Crystal	Space group	System	Method	Remark	Result	measured
Si4SnGe3	P2_1/m	-	GGA-PBE	-	cell volume per atom 23.5 Å³/atom	-
trirutile-type MgBi2O6	-	-	r²SCAN	-	lattice parameter a 4.843 Å; lattice parameter c 9.760 Å; ρ 7.809 g/cm3; mean NN distance 2.087 Å; shortest nearest-neighbor distance 2.079 Å	a = 4.826, c = 9.719 Å (powder)
zinc tin nitride	R3m	(11-20) surface, thickness t = 6.8 Å	MACE-MPA-0 (machine-learned potential)	-	γ_surf 1.07 J/m²	-
LiMg2Sn	Cm	(010) surface, thickness t = 8.1 Å	LDA	-	mean NN distance 2.869 Å; distance between the top and bottom atomic planes of the slab 8.293 Å; shortest nearest-neighbor distance 2.554 Å	-
alpha-PbO2-type germania	-	(001) surface, thickness t = 4.8 Å	HSE06@PBE	-	ionization potential 9.62 eV	-
rubidium bromide	Pm-3m	(110) surface, thickness t = 22.4 Å	LDA	-	mean NN distance 3.425 Å; distance between the top and bottom atomic planes of the slab 19.68 Å; shortest nearest-neighbor distance 3.393 Å	-
BiSb3Te6	-	2D sheet	GGA-PBEsol	-	lattice parameter a 4.270 Å; b-axis length 23.73 Å; vertical distance between the top and bottom atoms 3.878 Å	-
zincblende scandium nitride	-	(110) surface, thickness t = 6.8 Å	HSE	-	calculated direct gap Eg,dir 2.636 eV	bulk ScN (rock-salt, Fm-3m): smallest direct gap = 2.1 eV
Mg6SbPAs2	Fmm2	-	GGA-PBEsol	-	mean separation ⟨d⟩ between antimony and its 6 closest neighbors 2.860 Å	-
Li4Mg3Bi	Im-3m	-	PET-OMat-S (machine-learned potential)	doubtful: the cell and its end members may not have kept one structure	formation energy referenced to the P4/mmm phases of LiBi and LiMg -59.15 meV/atom	-
TiSn2Se6	P-3m1	In atom occupying a Sn lattice site, sublattice concentration 1/8	PBE+D3(BJ)	-	lattice parameter a 3.737 Å; lattice parameter c 17.82 Å; average distance from the impurity site to the 6 nearest atoms 2.726 Å; change in cell volume per atom -0.705 %	-
Cu	Fm-3m	(111) surface, 12.4 Å film	GGA-PBE	-	electron work function 4.87 eV	work function = 4.94 eV (fcc, (111) face, photoemission spectral width with He I)
rhombohedral molybdenum disulphide	-	2D sheet, 3 layers thick	r2SCAN+D3(BJ)	-	calculated direct gap Eg,dir 1.694 eV	-
FePtNi	P3m1	-	EAM (force field)	-	bulk modulus B 170 GPa	-
CdH2	Fm-3m	(111) surface, thickness t = 8.8 Å	r2SCAN+D3(BJ)-ATM	-	CBM depth below vacuum 4.51 eV	-
cesium superoxide	I4/mmm	neutral interstitial O, Cs-rich chemical potentials, 24 atoms per supercell, biaxial ε∥ = -2% in (001)	AM05	doubtful: it includes the strain energy of another functional's geometry	ΔEf 1.49 eV	-